Computed values

[LDA (VWN)] VSb2 (I4/mcm), with the lattice vectors of FeSb2: DOS within ~0.2 eV of E_F = 0.935 states/eV per atom
[r2SCAN] Cd4MgBeSe5Te (Cm): conduction-band effective mass = 0.15 m_e
[PBEsol] LaNaS2 (R3m), with the lattice vectors of LaInS2 (remark: without LO-TO splitting): ω_max(Γ) = 233 1/cm
[r2SCAN] Al2GeTe (I-42d) (remark: doubtful): conduction-band effective mass = 0.33 m_e
[r2SCAN+SOC] WC-type ZrTe: DOS within ~0.2 eV of E_F = 0.142 states/eV per atom
[LDA] ordered Sn0.125Ge0.75Si0.125 (R3m): volume = 23.7 Å^3/atom
[r2SCAN] HfS (P63/mmc), with the lattice vectors of TiS: ρλ figure of merit for basal-plane transport = 13.56 10⁻¹⁶ Ω m², c-axis resistivity–mean free path product = 13.06 10⁻¹⁶ Ω m²
[HSE06] Ag2TlPO4 (I-42m): volume = 15.3 Å^3/atom
[HSE06] InAlPAs (R3m), (0001) in-plane biaxial strain of -1%: computed lowest direct bandgap = 2.115 eV
[vdW-DF-cx] SrAu2ZnGa (I-4m2): lowest q = 0 optical phonon frequency ν_opt (minus sign if imaginary) = 61.20 1/cm
[PBEsol] MgPdZn (Amm2): ρ(300 K) = 8.0 uOhm cm
[mTASK] RbLiSnCl6 (P312), at 1 GPa: computed lowest direct bandgap = 4.729 eV
[PBEsol] Ba3Au2Cd2As4 (P-3m1), with the lattice vectors of Ba3Au2Zn2As4: computed VBM–CBM gap = 0.00 eV
[r2SCAN] Ca2OS (R-3m): conduction-band effective mass = 0.49 m_e
[r2SCAN] chalcopyrite AgGaS2 (I-42d), (110) in-plane biaxial strain of +1.5%: volume = 21.9 Å^3/atom [lab value: unstrained AgGaS2 (I-42d): volume 21.15 Å³/atom (diffraction)]
[PET-MAD-S 1.6 (machine-learned potential)] GeSi3 (P3m1), at 4 GPa: average lattice thermal conductivity at 300 K = 90.58 W/m·K, lattice contribution to the thermal conductivity normal to the c axis at 300 K = 99.98 W/m·K, c-axis lattice thermal conductivity at 300 K = 71.78 W/m·K, Tr(κ_L)/3 at 300 K with zero isotopic mass variance = 103.2 W/m·K [lab value: Si0.75Ge0.25 (alloy, amorphous): thermal conductivity 0.76 W/(m K) (film, differential 3-omega)]
[r2SCAN] Ca2PdSn3 (Cm): ρ(300 K) = 59.4 uOhm cm
[SevenNet-0 (machine-learned potential)] BaTlS6I (P-6m2): lowest q = 0 optical phonon frequency ν_opt (minus sign if imaginary) = -39.37 1/cm
[MS1] MgRh2NiC (P4/mmm): ΔH_f = -0.19 eV atom⁻¹
[HSE06] HfZrIn (P4/nmm): volume = 23.2 Å^3/atom
[MACE-MPA-0+D3(BJ) (machine-learned potential)] GdVO4 (P4/nbm), uniaxial [110] strain of -1%: lowest q = 0 optical phonon frequency ν_opt (minus sign if imaginary) = 82.01 1/cm
[PBEsol] RuAuZn2 (Fm-3m), on the lattice of RuCuZn2: ρ(300 K) = 3.6 uOhm cm
[mBJ] MgAl2TiO6 (R3), -3.6% strain along the [0001] axis, no transverse cell relaxation: computed lowest direct bandgap = 4.604 eV
[r2SCAN+D3(BJ)-ATM] PdCu2 (C2/m): computed VBM–CBM gap = 0.00 eV
[OFR2] Mo3Co2Ni (P-6m2): magnetization M = 0.18 μ_B/atom
[r2SCAN] Zn3PCl2I (Pm): lowest q = 0 optical phonon frequency ν_opt (minus sign if imaginary) = 46.30 1/cm, mean clamped-ion dielectric constant = 4.513, static refractive index n(0) averaged over directions = 2.124
[PET-OMat-S+D3(BJ) (machine-learned potential)] Cd2Be2S3Se (R3m): lowest q = 0 optical phonon frequency ν_opt (minus sign if imaginary) = 29.26 1/cm
[PET-MAD-S 1.6 (machine-learned potential)] Co3Si (P63/mmc), (10-10) in-plane biaxial strain of +2%: strain-induced change in total energy = 11.58 meV/atom, avg. in-plane stress (+ = tension) = 8.938 GPa
[PBEsol] YV2Sn2 (I4/mmm), with the lattice vectors of YV2Ge2: DOS within ~0.2 eV of E_F = 0.447 states/eV per atom
[LDA] CuAl3As2Se2 (P-4m2): volume = 21.5 Å^3/atom
[HSE06] Cu2InBSe4 (I-4): computed VBM–CBM gap = 1.77 eV
[SevenNet-0+D3(BJ) (machine-learned potential)] CaTaNO2 (P4mm) (remark: doubtful: it relaxed to a cell whose proportions differ from the given one's by over 8%): ΔH_f = -2.40 eV atom⁻¹